compound, symmetry, system, functional, remark, result, experiment
monoclinic YScZn4, "C2/m, no. 12", in the YScAg4 lattice, r2SCAN, -, density of electronic states g(E) within roughly 0.2 eV on either side of the Fermi level 0.662 states/eV per atom, -
tetragonal Nb2WMo2, "I4/mmm, no. 139", -, vdW-DF-cx, -, density of electronic states g(E) within roughly 0.2 eV on either side of the Fermi level 0.536 states/eV per atom, -
BaCaSr4In2O2, I4/mmm, +3.38% shear strain between [001] and [100], optB88-vdW, -, density of electronic states g(E) within roughly 0.2 eV on either side of the Fermi level 0.826 states/eV per atom, -
rhombohedral Ca2RhAl3, "R-3m, no. 166", -, PBEsol, -, density of electronic states g(E) within roughly 0.2 eV on either side of the Fermi level 0.503 states/eV per atom; isotropic shear modulus μ (Hill approximation) 51.66 GPa; Hill-averaged Young's modulus 127.5 GPa; C11 143.0 GPa; C12 42.52 GPa; C13 47.89 GPa, -
monoclinic CrAs2, "C2/m, no. 12", +4.5% uniaxial strain parallel to [001], r2SCAN+SOC, -, density of electronic states g(E) within roughly 0.2 eV on either side of the Fermi level 0.272 states/eV per atom; E(ε) − E(0) 20.35 meV/atom; uniaxial normal stress (compression negative) 9.390 GPa, -
orthorhombic VP, "Pnma, no. 62", -, r2SCAN, -, density of electronic states g(E) within roughly 0.2 eV on either side of the Fermi level 0.444 states/eV per atom, -
cubic Pd3In, "Pm-3m, no. 221", -, r2SCAN, -, density of electronic states g(E) within roughly 0.2 eV on either side of the Fermi level 0.738 states/eV per atom; mean magnitude of the group velocity on the Fermi surface 3.740 10⁵ m/s, -
orthorhombic Y2Rh2In, "Immm, no. 71", -, HISS, -, density of electronic states g(E) within roughly 0.2 eV on either side of the Fermi level 0.444 states/eV per atom, -
ZrInZn2, I-4m2, -, PBEsol, -, density of electronic states g(E) within roughly 0.2 eV on either side of the Fermi level 0.758 states/eV per atom; mean magnitude of the group velocity on the Fermi surface 4.399 10⁵ m/s; isotropic shear modulus μ (Hill approximation) 26.92 GPa; Hill-averaged Young's modulus 73.75 GPa; C11 127.3 GPa; C12 93.83 GPa, -
tetragonal Hf2Ge, "I4/mcm, no. 140", biaxially strained by -3% in the (001) plane, r2SCAN, -, density of electronic states g(E) within roughly 0.2 eV on either side of the Fermi level 0.431 states/eV per atom; E(ε) − E(0) 35.59 meV/atom; average in-plane stress (σxx + σyy)/2 (tensile > 0) -9.921 GPa, -
LuNiF6, R-3, -, PBEsol+SOC, -, density of electronic states g(E) within roughly 0.2 eV on either side of the Fermi level 0.505 states/eV per atom; highest spin magnetic moment among all atomic sites 0.825 μ_B; largest orbital moment magnitude on any atom 0.053 μ_B, -
NbIrP, P-62m, -, r2SCAN, -, density of electronic states g(E) within roughly 0.2 eV on either side of the Fermi level 0.595 states/eV per atom, -
tetragonal LaGa3Al4, "P4/mmm, no. 123", -, vdW-DF-cx, -, density of electronic states g(E) within roughly 0.2 eV on either side of the Fermi level 0.415 states/eV per atom, -
monoclinic HfTi4Mn, "C2/m, no. 12", biaxially strained by -3.6% in the (001) plane, HSE06, -, density of electronic states g(E) within roughly 0.2 eV on either side of the Fermi level 0.455 states/eV per atom; E(ε) − E(0) 42.75 meV/atom; average in-plane stress (σxx + σyy)/2 (tensile > 0) -11.77 GPa, -
FeGe2, I4/mcm, at 6 GPa, LAK, -, density of electronic states g(E) within roughly 0.2 eV on either side of the Fermi level 0.365 states/eV per atom; spin polarization near EF -13.09 %; highest spin magnetic moment among all atomic sites 1.995 μ_B, "FeGe2 (tetragonal Al2Cu type, I4/mcm) at ambient pressure: ordered moment = 1.2 μB (for Fe)"
monoclinic Ti4Mo, "C2/m, no. 12", -, LDA, -, density of electronic states g(E) within roughly 0.2 eV on either side of the Fermi level 1.395 states/eV per atom, -
orthorhombic TaIrZn, "Imm2, no. 44", in the TaIrAu lattice, r2SCAN+rVV10, -, density of electronic states g(E) within roughly 0.2 eV on either side of the Fermi level 0.672 states/eV per atom; mean magnitude of the group velocity on the Fermi surface 3.890 10⁵ m/s, -
InGa3P2Sb2, P3m1, -, optB88-vdW, -, density of electronic states g(E) within roughly 0.2 eV on either side of the Fermi level 0.047 states/eV per atom, -
CaAlLaGa, F-43m, on the lattice of CaMgLaGa, PBEsol+D3, -, density of electronic states g(E) within roughly 0.2 eV on either side of the Fermi level 0.772 states/eV per atom; mean magnitude of the group velocity on the Fermi surface 4.506 10⁵ m/s, -
L12 TiCo3, "Pm-3m, no. 221", biaxially strained by +1.2% in the (110) plane, BLYP+SOC, -, density of electronic states g(E) within roughly 0.2 eV on either side of the Fermi level 1.216 states/eV per atom; highest spin magnetic moment among all atomic sites 1.066 μ_B; largest orbital moment magnitude on any atom 0.058 μ_B, -
orthorhombic ZrHfNiSi3, "Amm2, no. 38", in the ZrTiNiSi3 lattice, HSE06, -, density of electronic states g(E) within roughly 0.2 eV on either side of the Fermi level 0.450 states/eV per atom, -
tetragonal ErFe2Si2, "I4/mmm, no. 139", -, rev-vdW-DF2+U, doubtful, density of electronic states g(E) within roughly 0.2 eV on either side of the Fermi level 0.979 states/eV per atom, -
1T-PtSe2, -, sheared by +0.75% between the [11-20] and [0001] axes, LDA (VWN)+SOC, -, density of electronic states g(E) within roughly 0.2 eV on either side of the Fermi level 0.245 states/eV per atom; mean magnitude of the group velocity on the Fermi surface 3.659 10⁵ m/s, -
tetragonal Au2AgGa, "I4/mmm, no. 139", -, PBEsol, -, density of electronic states g(E) within roughly 0.2 eV on either side of the Fermi level 0.337 states/eV per atom; mean magnitude of the group velocity on the Fermi surface 9.489 10⁵ m/s, -
hexagonal VCrIr3Mn3, "P-6m2, no. 187", +2% uniaxial strain parallel to [11-20], r2SCAN, -, density of electronic states g(E) within roughly 0.2 eV on either side of the Fermi level 1.294 states/eV per atom; E(ε) − E(0) 5.497 meV/atom; uniaxial normal stress (compression negative) 6.552 GPa, -
PtCo2Cu3, P-6m2, -, LDA (VWN), -, density of electronic states g(E) within roughly 0.2 eV on either side of the Fermi level 0.957 states/eV per atom; spin polarization near EF -63.23 %; highest spin magnetic moment among all atomic sites 1.621 μ_B, -
monoclinic WAs2, "C2/m, no. 12", biaxially strained by -1.2% in the (010) plane, PBEsol, -, density of electronic states g(E) within roughly 0.2 eV on either side of the Fermi level 0.376 states/eV per atom; E(ε) − E(0) 5.612 meV/atom; average in-plane stress (σxx + σyy)/2 (tensile > 0) -4.521 GPa, -
rhombohedral BaAuZn2, "R-3m, no. 166", in the BaPdZn2 lattice, r2SCAN, -, density of electronic states g(E) within roughly 0.2 eV on either side of the Fermi level 0.638 states/eV per atom; mean magnitude of the group velocity on the Fermi surface 5.377 10⁵ m/s, -
tetragonal ZrPt2Cu, "I4/mmm, no. 139", in the TiPt2Cu lattice, PBEsol, -, density of electronic states g(E) within roughly 0.2 eV on either side of the Fermi level 0.348 states/eV per atom; mean magnitude of the group velocity on the Fermi surface 6.022 10⁵ m/s, -
LaPdBi2, P4/nmm, -, HSE06, -, density of electronic states g(E) within roughly 0.2 eV on either side of the Fermi level 0.481 states/eV per atom; isotropic shear modulus μ (Hill approximation) 26.10 GPa; Hill-averaged Young's modulus 68.65 GPa; C11 106.5 GPa; C12 50.39 GPa; C13 39.02 GPa, -
ZnCdO2, P4/mmm, -, r2SCAN, -, density of electronic states g(E) within roughly 0.2 eV on either side of the Fermi level 0.046 states/eV per atom, -
monoclinic Ru3Al5, "P2/m, no. 10", -, HSE12s+SOC, -, density of electronic states g(E) within roughly 0.2 eV on either side of the Fermi level 0.333 states/eV per atom, -